Crystal, Symmetry, Case, Theory, Remark, Result, lab value
MoPd4, I4/m, "+3% biaxial strain in the (001) plane, other dimensions held", DFT-PBEsol, -, electronic DOS in a window of about ±0.2 eV centered on the Fermi energy 0.852 states/eV per atom; strain-induced change in total energy 36.79 meV/atom; mean biaxial stress (tension positive) 12.40 GPa, -
W2VMoC4, R3m, -, DFT-PBEsol, -, heat of formation -0.02 eV per atom, -
Ag2Al2Se3S, C2, -, DFT-HSE06, -, frequency of the highest optical mode at Γ in the computed cell 419.2 1/cm; ΔE_mix vs. I-42d AgAlSe2 and I-42d AgAlS2 3.412 meV/atom, -
SnS2, Pnnm, -, rVV10, doubtful: the gap is so narrow that the bands may be crossed or inverted, theoretical energy gap 0.14 eV, "SnS2 (P-3m1): band gap = 2.28 eV (single crystal, p-type, halogen-free vapor transport, 5% excess sulfur)"
AlHfBi, P4/nmm, -, DFT-r2SCAN, -, heat of formation -0.16 eV per atom, -
Cu2GeS3, Imm2, -, SOGGA, -, electronic DOS in a window of about ±0.2 eV centered on the Fermi energy 0.085 states/eV per atom, -
TaNbGaB, Cm, -, r2SCAN+D3(BJ), -, volume 14.8 Å³/atom, -
Cd2Zn3S3Se2, Imm2, -, DFT-r2SCAN, -, length of lattice vector a 3.997 Å; cell parameter along the b axis 4.016 Å; unit cell dimension c 28.71 Å; density 4.866 g/cm^3; average nearest-neighbor distance ⟨dNN⟩ 2.423 Å; shortest S–X distance (X in the first shell) 2.363 Å, -
Li2SrPbBi2, P-3m1, -, DFT-HSE06, -, density 7.190 g/cm^3; average nearest-neighbor distance ⟨dNN⟩ 3.064 Å; length of lattice vector a 4.945 Å; unit cell dimension c 7.924 Å; average Bi-site bond length (10 nearest neighbors) 3.287 Å, -
RbAuSe2O8, P-1, -, DFT-PBEsol, doubtful, effective mass of electrons 3.24 m_e, -
CdAg2VS4, I-4, -, PBEsol+SOC, -, electronic DOS in a window of about ±0.2 eV centered on the Fermi energy 0.366 states/eV per atom; highest spin moment of any atom 1.009 μB; maximum absolute local orbital moment 0.022 μB, -
Be2SeTe, I-42d, +2.25% biaxial strain in the (100) plane, MACE-MPA-0+D3(BJ) (machine-learned potential), -, strain-induced change in total energy 6.955 meV/atom; mean biaxial stress (tension positive) 2.467 GPa, -
BaAg2HfSe3S, P1, -, DFT-r2SCAN, -, volume 27.7 Å³/atom, -
SrCu2Se2, I4/mmm, on the lattice of SrCu2S2, DFT-HSE06, -, theoretical minimum vertical band gap 1.462 eV, -
Pd2Cd3, P-3m1, -, DFT-r2SCAN, -, electronic DOS in a window of about ±0.2 eV centered on the Fermi energy 0.352 states/eV per atom, -
C4F12P2, P-1, at 1 GPa, r2SCAN+D3(BJ), -, length of lattice vector a 4.902 Å; cell parameter along the b axis 6.534 Å; unit cell dimension c 7.825 Å; density 2.514 g/cm^3; average nearest-neighbor distance ⟨dNN⟩ 1.401 Å; shortest P–X distance (X in the first shell) 1.902 Å, "C4F12P2 (P-1): a = 5.297, b = 6.816, c = 8.028 Å (173 K, X-ray structure determination, on the paper's own axes)"
Pd5Sn, C2/m, -1.5% biaxial strain in the (010) plane, AM05, -, electronic DOS in a window of about ±0.2 eV centered on the Fermi energy 0.681 states/eV per atom, -
ZrPtNi4, F-43m, -, HSE03, -, electronic DOS in a window of about ±0.2 eV centered on the Fermi energy 0.630 states/eV per atom; polycrystalline shear modulus in the Voigt-Reuss-Hill approximation 96.88 GPa; Hill-averaged Young's modulus 252.5 GPa; elastic constant C11 337.8 GPa; elastic constant C12 151.7 GPa; elastic constant C44 99.55 GPa, -
In2Ga5P3As4, R3m, -, r2SCAN+D4+SOC, doubtful: it includes the strain energy of another functional's geometry, heat of formation -0.42 eV per atom, -
TlNbO3, P4mm, -, DFT-r2SCAN, -, volume 16.0 Å³/atom, -
ScZn2, P6/mmm, -, BEEF-vdW, without LO-TO splitting, highest phonon wavenumber at q = 0 (without LO–TO splitting) 205 1/cm, -
ramsdellite TiO2, Pnma, at 20 GPa, SCAN+rVV10, -, volume 8.7 Å³/atom, TiO2 (Pnma) at ambient pressure: volume = 11.43 Å³/atom (diffraction)
delafossite PdCoO2, -, +1.5% uniaxial strain along [0001], DFT-PBEsol, -, lowest zone-centre optic mode frequency (negative when imaginary) 158.4 1/cm; phonon contribution to the basal-plane electrical resistivity at 300 K 3.078 μΩ cm; c-axis electron-phonon resistivity at 300 K 263.4 μΩ cm; EPC constant λ 0.052; electron mean free path at 300 K 46.76 nm, "PdCoO2 (delafossite 3R, R-3m): resistivity = 3.1 μΩ cm (in the basal plane, 295 K, four-wire transport on focused-ion-beam-patterned crystal); unstrained PdCoO2 (R-3m): resistivity = 1070 μΩ cm (single crystal, along c, 300 K)"
AlGaTe3, P21/m, -, HSE06+D3(BJ), doubtful, hole conductivity effective mass (directional harmonic mean) 0.424 m_e, -
AgHg2AlTe4, I-42m, -, LAK, doubtful: it includes the strain energy of another functional's geometry, heat of formation -0.21 eV per atom, -
BrF5, Cmc21, -, DFT (LDA), -, lowest zone-centre optic mode frequency (negative when imaginary) -49.48 1/cm, -
stannite Cu2CdSiTe4, I-42m, +1% biaxial strain in the (110) plane, DFT-PBEsol, -, strain-induced change in total energy 1.686 meV/atom; mean biaxial stress (tension positive) 0.984 GPa, -
GaSeCl, P21/m, -, SCAN, -, theoretical energy gap 2.38 eV, -
Co2Pt2NiAl, P4mm, -, DFT-r2SCAN, -, magnetic moment per atom 0.65 μ_B/atom, -
TiAgAl3, P3m1, -, r2SCAN+rVV10+SOC, -, electronic DOS in a window of about ±0.2 eV centered on the Fermi energy 0.583 states/eV per atom, -
Mg2ZrZn6, P6/mmm, -, SevenNet-l3i5 (machine-learned potential), -, heat of formation -0.18 eV per atom, -
KLaO2, R3m, -, DFT-PBEsol, -, heat of formation -2.68 eV per atom, -